When O12Se3W [C2, No. 5] (+1% uniaxial strain along [001]) is calculated with HSE, the theoretical E_gap is 1.59 eV.
When Co2MoSi4W2 [P3m1, No. 156] is calculated with GGA-PBEsol, the enthalpy of formation is -0.08 eV/atom.
We ran DFT-LDA on NbWSe5 [P21/m] (+0.8% biaxial strain in the (100) plane) and found that its theoretical E_gap is 0.00 eV.
When C3MoTaTi2 [P-1, No. 2] (P-1 order with 80% unlike pairs) is calculated with HSE (remark: doubtful: it includes the strain energy of another functional's geometry), the enthalpy of formation is -0.74 eV/atom.
We ran DFT-LDA on WPt5 [P4/mmm] and found that its near-Fermi-level density of states (DOS, window half-width ≈ 0.2 eV) is 1.222 states/eV per atom.
When ordered Sn1.5Si1.5C2 [Imm2, No. 44] is calculated with GGA-PBEsol, the mean atomic volume is 15.3 Å³/atom.
We ran mBJ on Ag3InO8P2 [C2/m, No. 12] (+3% biaxial strain in the (001) plane) and found that its hole effective mass (harmonic mean over directions) is 3.675 m₀.
We ran DFT-LDA on Cd2SSn4Te5 [P3m1, No. 156] (remark: doubtful: it includes the strain energy of another functional's geometry) and found that its enthalpy of formation is -0.30 eV/atom.
We ran HSE on Be3Ge4MgP8 [C2, No. 5] (-2.25% biaxial strain in the (001) plane, other dimensions held) and found that its average nearest-neighbor distance ⟨d_NN⟩ is 2.191 Å, its shortest P–neighbor distance in the first coordination shell is 2.108 Å and its maximum first-shell P–neighbour separation r_max is 2.394 Å.
We ran rev-vdW-DF2 on rutile hafnium(IV) oxide and found that its theoretical E_g (direct) is 3.975 eV. In experiments on HfO2 (monoclinic, P21/c), the smallest direct gap is 5.61 eV (powder, 300 K, diffuse reflectance).
When mercury chromite [I41/amd, No. 141] (-1% biaxial strain in the (100) plane) is calculated with r²SCAN, the net magnetic moment μ is 0.00 Bohr magnetons per atom.
When C4CuIr [Cmmm, No. 65] is calculated with N12, the near-Fermi-level density of states (DOS, window half-width ≈ 0.2 eV) is 0.498 states/eV per atom.
We ran vdW-DF-cx on Sn5Te6 [R-3m, No. 166] and found that its enthalpy of formation is -0.31 eV/atom.
When HgNaPbSb [F-43m, No. 216] is calculated with MACE-MPA-0 (machine-learned potential), the enthalpy of formation is -0.17 eV/atom.
When Ba2S3Sr [P-3m1, No. 164] is calculated with DFT-LDA, the mean atomic volume is 29.3 Å³/atom.
When Co6PdGe4 [P3m1] is calculated with GGA-PBEsol (remark: without LO-TO splitting), the ω_max(Γ) is 322 cm^-1.
When As3Be4Cs [P4/mmm, No. 123] is calculated with HSE, the a-axis length is 3.794 Å, the unit cell dimension c is 10.40 Å, the volumetric mass density is 4.367 g/cm3, the average nearest-neighbor distance ⟨d_NN⟩ is 2.449 Å, the shortest Be–neighbor distance in the first coordination shell is 2.252 Å and the maximum first-shell Be–neighbour separation r_max is 2.917 Å.
When Co13Ti3 [P-6m2, No. 187] (at 8 GPa) is calculated with PBEsol+DMFT, the largest lasting magnetic moment of any d shell in the paramagnetic regime is 0.564 μB, the largest instantaneous d-shell magnetic moment is 1.615 μB and the ratio of the quasiparticle effective mass to the band mass is 1.744.
We ran MACE-MPA-0 (machine-learned potential) on Nb2S5 [Pnma, No. 62] and found that its enthalpy of formation is -0.67 eV/atom.
When carbon diselenide [Pa-3, No. 205] is calculated with HSE, the theoretical E_g (direct) is 3.295 eV and the hole effective mass (harmonic mean over directions) is 1.128 m₀.
We ran MACE-MPA-0 (machine-learned potential) on Ga2MgTe4 [Ama2, No. 40] and found that its G_VRH is 13.16 GPa, its isotropic Young's modulus in the Voigt–Reuss–Hill (VRH) scheme is 33.84 GPa, its Voigt-Reuss-Hill Poisson ratio ν_VRH is 0.286, its longitudinal acoustic velocity (polycrystalline average) is 3.035 km/s, its isotropic aggregate V_S is 1.662 km/s and its Debye temperature from elastic constants is 171.0 K.
When As3BiK6Na6 [Cm, No. 8] is calculated with GGA-PBEsol, the mean atomic volume is 31.7 Å³/atom.
We ran r²SCAN on CuPd2Sn4 [R-3m, No. 166] (+3% biaxial strain in the (11-20) plane, other dimensions held) and found that its average nearest-neighbor distance ⟨d_NN⟩ is 2.735 Å, its shortest Cu–neighbor distance in the first coordination shell is 2.672 Å and its maximum first-shell Cu–neighbour separation r_max is 2.843 Å.
When Sn3HfSSe7 [Cm] is calculated with r²SCAN+rVV10, the volumetric mass density is 5.989 g/cm3, the average nearest-neighbor distance ⟨d_NN⟩ is 2.664 Å, the a-axis length is 25.55 Å, the length of lattice vector b is 3.783 Å, the unit cell dimension c is 6.615 Å and the conventional-cell β is 103.9 °.
We ran r²SCAN+D3(BJ) on C18H10Cl2O2S2 [P-1, No. 2] (at 2 GPa) (remark: doubtful) and found that its electron effective mass is 4.78 m₀.
When Bi2N2O2Si [P-3m1, No. 164] (on the lattice of Bi2CN2O2) is calculated with HSE, the theoretical E_gap is 1.22 eV.
When HgMg4PbSe4Te2 [Cm, No. 8] (+1.5% biaxial strain in the (010) plane) is calculated with HSE, the a-axis length is 7.731 Å, the length of lattice vector b is 13.54 Å, the unit cell dimension c is 7.127 Å, the volumetric mass density is 4.790 g/cm3, the average nearest-neighbor distance ⟨d_NN⟩ is 2.659 Å and the shortest Te–neighbor distance in the first coordination shell is 2.774 Å.
We ran GGA-PBEsol on Ge3Ni2Sc2 [Cmcm, No. 63] (-0.5% biaxial strain in the (001) plane) and found that its near-Fermi-level density of states (DOS, window half-width ≈ 0.4 eV) is 0.455 states/eV per atom, its strain energy is 0.598 meV atom⁻¹ and its direction-averaged in-plane stress σ_ip (positive for tension) is -1.211 GPa.
We ran MACE-MPA-0 (machine-learned potential) on Ru3Ta8Zn [P4/mmm, No. 123] and found that its mean atomic volume is 16.7 Å³/atom.
We ran WC on Au4Ga3P3 [P3m1, No. 156] and found that its near-Fermi-level density of states (DOS, window half-width ≈ 0.2 eV) is 0.334 states/eV per atom.
We ran EAM (force field) on CoCuNi [P3m1, No. 156] (remark: without LO-TO splitting) and found that its ω_max(Γ) is 271 cm^-1.
When In5N2P2Sb [I-4m2, No. 119] is calculated with PET-OMat-S (machine-learned potential), the G_VRH is 24.96 GPa, the isotropic Young's modulus in the Voigt–Reuss–Hill (VRH) scheme is 66.59 GPa, the single-crystal elastic constant C11 is 100.7 GPa, the single-crystal elastic constant C12 is 48.08 GPa, the single-crystal elastic constant C13 is 54.08 GPa and the single-crystal elastic constant C33 is 89.17 GPa.